Computed values

compound	space group	functional	r2SCAN-calculated gap including spin-orbit effects [eV]	observed
Sr5Ga2As6	Pbam	r²SCAN with spin–orbit coupling	0.23	-
InSnF3	P21/m	r²SCAN with spin–orbit coupling	1.80	-
Sn3As2Te2S4	R-3m	r²SCAN with spin–orbit coupling	0.10	-
Zn2P2S6 (zinc hexathiohypodiphosphate)	C2/m	r²SCAN with spin–orbit coupling	2.53	optical gap 3.4 eV
Na2In2B2P4O18H2	P2_1/c	r²SCAN with spin–orbit coupling	5.18	-
InGa3Te4	P63mc	r²SCAN with spin–orbit coupling	0.48	-
ThSrRb2O4	P2/m	r²SCAN with spin–orbit coupling	3.51	-
BPSe4	P222	r²SCAN with spin–orbit coupling	1.57	-
Sr5VN5	Pbcm	r²SCAN with spin–orbit coupling	1.78	-
AuO2Cl	C2/c	r²SCAN with spin–orbit coupling	0.22	-
Hf3K2OF12	R-3m	r²SCAN with spin–orbit coupling	7.09	-
pyrochlore bismuth pyrotitanate	-	r²SCAN with spin–orbit coupling	2.63	band gap 2.8 eV (pyrochlore, approximate)
SnBiCsBr6	P312	r²SCAN with spin–orbit coupling	1.92	-
AlGaZnSe4	I-4	r²SCAN with spin–orbit coupling	2.14	-
C10H22PPt	P-1	r²SCAN with spin–orbit coupling	3.34	-
HfTl2I6	R-3	r²SCAN with spin–orbit coupling	2.16	-
BiInO3 (bismuth indate)	R3c	r²SCAN with spin–orbit coupling	3.11	-
InPS4	C2/m	r²SCAN with spin–orbit coupling	1.71	InPS4 (I-4): band gap 3.44 eV
ordered Cs0.5K1.5NaSb	P3m1	r²SCAN with spin–orbit coupling	0.70	-
Tl2CuAsCl6	Fm-3m	r²SCAN with spin–orbit coupling	0.69	-
AgBaSb	P-6m2	r²SCAN with spin–orbit coupling	0.15	-
Ac2PH2Cl	P-3m1	r²SCAN with spin–orbit coupling	1.86	-
C10H18N2O7Zn	P-1	r²SCAN with spin–orbit coupling	3.92	-
C14H6S4	C2/c	r²SCAN with spin–orbit coupling	2.30	-
K5FrF6	C2/m	r²SCAN with spin–orbit coupling	6.08	-
CsTlSiSe3	P-1	r²SCAN with spin–orbit coupling	2.20	-
AlGaZnO4	Imma	r²SCAN with spin–orbit coupling	3.92	-
InBaCsF6	Imma	r²SCAN with spin–orbit coupling	5.34	-
AlKRb2F6	Fm-3m	r²SCAN with spin–orbit coupling	7.61	-
ordered Na1.5Li0.5TiF6	P-42_1c	r²SCAN with spin–orbit coupling	5.53	-
C12H13ClN2O	Pmn21	r²SCAN with spin–orbit coupling	2.95	-
NH4BeF3	P21/c	r²SCAN with spin–orbit coupling	7.73	-